Computed values

Compound, Space group, System, experiment, Theory, Remark, Result
MoWMgN4, No. 160, (01-15) surface, -, r2SCAN, may be polar, surface energy 2.89 J/m^2
SnCuTi, No. 186, -, -, r2SCAN+rVV10, -, ρ_calc 7.25 g cm⁻³; energy of cohesion 4.39 eV/atom; density of states at the Fermi level 0.396 per eV per atom
LuSb3O6, No. 148, -, -, r2SCANh, -, volume per atom 16.0 Å^3/atom
MoO3, P2/c, -, MoO3 (Pnma): volume = 12.69 Å³/atom (diffraction), r2SCAN+U, -, volume per atom 13.5 Å^3/atom
V2Nb, No. 227, (111) surface, -, r2SCAN+rVV10, -, surface energy 3.01 J/m^2
RuBe4Al, F-43m, -, -, PBEsol, -, bulk modulus 175 GPa
BeAg2GeO4, No. 82, -, -, r2SCAN, -, E_form -1.48 eV/atom
Y2CTe, No. 166, temperature: 300, -, "Boltzmann equation in PET-MAD, on a structure that the potential relaxed and DFT didn't", -, "fractional contribution of the wave-like channel to κph at T = 300 K from the BTE using a machine-learning potential (MLP) 1.57 %; four-phonon scattering rate normalized to the total rate for heat-carrying phonons at 300 K (BTE with MLP force constants) 7.6 %; phonon mean free path at 50% cumulative lattice thermal conductivity at 300 K (BTE, machine-learning potential) 20.4 nm; lattice contribution to the a-axis thermal conductivity at 300 K (MLFF + BTE) 5.29 W m-1 K-1; MLIP-BTE κl ∥ b at 300 K 5.29 W m-1 K-1; c-axis lattice thermal conductivity at 300 K from the Boltzmann transport equation with a machine-learned potential 8.26 W m-1 K-1"
InSb2Te4, No. 166, spin-orbit: if heavy, -, "Eliashberg theory (on r2SCAN's linear response, with PBEsol's spin-orbit correction)", -, "r2SCAN superconducting coherence length in the clean limit, including any spin-orbit correction 29 nm; relative spread of the superconducting gap over the Fermi surface (r2SCAN, with any SOC correction) 15 %; λep⟨(ħω)²⟩ in r²SCAN, including any correction for spin–orbit coupling 71 meV²"
CaLi2B3, No. 63, (010) surface, -, r2SCAN+rVV10, -, surface energy 0.91 J/m^2
In3AsS3, No. 8, -, -, r2SCAN+rVV10, -, volume per atom 27.3 Å^3/atom
BeNiYB, No. 19, -, -, r2SCAN, -, E_form -0.34 eV/atom
ZnHg3S4, No. 121, "temperature: 600, bands: hse06, carriers: holes, doping: 19", -, strained cells' stresses (r2SCAN+rVV10), -, longitudinal modulus used as AMSET input 89 GPa
TaIrO4, No. 113, -, -, r2SCAN, -, E_form -2.08 eV/atom
Pb2ZnO3, Cmc21, -, -, HSE06, -, net magnetization 0.00 μ_B/atom
inverse perovskite LiSrH3, Pm-3m, -, -, r2SCAN+rVV10, -, modulus of rigidity (G) 51 GPa; E-modulus 111 GPa